First-principles data

With r2SCAN+U shifted to the HSE06 gap, we obtain for TlFe3(SO4)2(OH)6 (R-3m) a n_o(589 nm) of 1.92 and a c-axis refractive index at 589 nm of 1.89.
Calculations on BaCa6O17P4 (R-3m, #166) with r2SCAN shifted to the HSE06 gap yield a n_o(589 nm) of 1.70 and a c-axis refractive index at 589 nm of 1.69.
With r2SCAN shifted to the HSE06 gap, we obtain for CdCs2F6Li2 (C2/m, #12) an index of refraction along a at a wavelength of 589 nm of 1.49, a RI at 589 nm (along b) of 1.49 and a RI (λ = 589 nm, ⊥ ab plane) of 1.50.
With r2SCAN shifted to the HSE06 gap, we obtain for calcium diselenite (Pbcn, #60) an index of refraction along a at a wavelength of 589 nm of 1.82, a RI at 589 nm (along b) of 1.89 and a c-axis refractive index at 589 nm of 1.78.
With r2SCAN+rVV10 shifted to the HSE06 gap, we obtain for LiH2PO2 (C2/m) a RI at 589 nm (along b) of 1.49, a refractive index at 589 nm for light polarized nearly perpendicular to the ab plane of 1.52 and a refractive index n at 5° from [100] (λ = 589 nm) of 1.55.
Calculations on BiGaO6Se (P-31c, #163) with r2SCAN shifted to the HSE06 gap + spin-orbit coupling yield a n_o(589 nm) of 2.29 and a c-axis refractive index at 589 nm of 2.35.
Calculations on CsTmMnCl6 (P312) with r2SCAN+U+rVV10 shifted to the HSE06 gap yield a n_o(589 nm) of 1.67 and a c-axis refractive index at 589 nm of 1.66.
With r2SCAN shifted to the HSE06 gap, we obtain for Ag2AlInO4 (P-3m1, #164) a n_o(589 nm) of 2.29 and a c-axis refractive index at 589 nm of 2.20.
Calculations on Bi2Ca5Ge (Pnma, #62) with r2SCAN+rVV10 shifted to the HSE06 gap yield an index of refraction along a at a wavelength of 589 nm of 4.27, a RI at 589 nm (along b) of 4.04 and a c-axis refractive index at 589 nm of 4.26.
Calculations on GaNaTe2 (I4/mcm, #140) with r2SCAN+rVV10 shifted to the HSE06 gap yield a n_o(589 nm) of 3.32 and a c-axis refractive index at 589 nm of 3.68.
Calculations on ferric borate (Pnma, #62) with r2SCAN+U shifted to the HSE06 gap yield an index of refraction along a at a wavelength of 589 nm of 2.13, a RI at 589 nm (along b) of 2.15 and a c-axis refractive index at 589 nm of 2.11. As measured, FeBO3 (R-3c) has a refractive index of 2.101 (single crystal, at 1150 nm, in the basal plane, spectroscopic ellipsometry) and a refractive index of 2.022 (single crystal, at 1150 nm, along c, spectroscopic ellipsometry).
Calculations on La2Na3S6Ti (C2/m, #12) with r2SCAN shifted to the HSE06 gap yield a refractive index at 589 nm for light polarized nearly perpendicular to the ab plane of 2.18, a RI at 589 nm (along b) of 2.32 and a refractive index n at 7° from [100] (λ = 589 nm) of 2.37.
Calculations on AsO6Y3 (Cmc21, #36) with r2SCAN shifted to the HSE06 gap yield an index of refraction along a at a wavelength of 589 nm of 2.02, a RI at 589 nm (along b) of 2.03 and a c-axis refractive index at 589 nm of 1.99.
Calculations on ZrP2S8 (P-4n2) with r2SCAN+rVV10 shifted to the HSE06 gap yield a n_o(589 nm) of 2.50 and a c-axis refractive index at 589 nm of 2.37.
With r2SCAN+rVV10 shifted to the HSE06 gap, we obtain for K3Ce2PuSe6 (C2/m) a RI (λ = 589 nm, ⊥ ab plane) of 2.04, a RI at 589 nm (along b) of 2.20 and an index of refraction along a at a wavelength of 589 nm of 2.21.
Calculations on SrLu2Se4 (Pnma) with r2SCAN+rVV10 shifted to the HSE06 gap yield an index of refraction along a at a wavelength of 589 nm of 2.63, a RI at 589 nm (along b) of 2.70 and a c-axis refractive index at 589 nm of 2.68.
With r2SCAN+rVV10 shifted to the HSE06 gap, we obtain for As4BeCdSn2 (I-42m, #121) a n_o(589 nm) of 4.15 and a c-axis refractive index at 589 nm of 4.46.
With r2SCAN shifted to the HSE06 gap, we obtain for yttrium hydroxide sulfate (P21/c, #14) a RI at 589 nm (along b) of 1.70, a refractive index n at 56° from [100] (λ = 589 nm) of 1.71 and a principal index of refraction at λ = 589 nm with vibration direction 14° from c of 1.71.
Calculations on KMnO9P3 (R3, #146) with r2SCAN+U shifted to the HSE06 gap yield a n_o(589 nm) of 1.53 and a c-axis refractive index at 589 nm of 1.51.
Calculations on Br2CN2Pb2 (C2/m, #12) with r2SCAN shifted to the HSE06 gap + spin-orbit coupling yield a principal index of refraction at λ = 589 nm with vibration direction 18° from c of 2.32, a RI at 589 nm (along b) of 2.39 and a refractive index n at 10° from [100] (λ = 589 nm) of 2.96.
Calculations on KSbSeTe (P3m1, #156) with r2SCAN+rVV10 shifted to the HSE06 gap yield a n_o(589 nm) of 5.09 and a c-axis refractive index at 589 nm of 3.54.
Calculations on Cl4Rb2Sr (Pbam, #55) with r2SCAN+rVV10 shifted to the HSE06 gap yield an index of refraction along a at a wavelength of 589 nm of 1.60, a RI at 589 nm (along b) of 1.59 and a c-axis refractive index at 589 nm of 1.60.
Calculations on Cl6Li2PbSn (R3, #146) with r2SCAN shifted to the HSE06 gap + spin-orbit coupling yield a n_o(589 nm) of 2.10 and a c-axis refractive index at 589 nm of 2.07.
Calculations on KCo2CrCl8 (R-3) with r2SCAN+U+rVV10 shifted to the HSE06 gap yield a n_o(589 nm) of 1.93 and a c-axis refractive index at 589 nm of 1.96.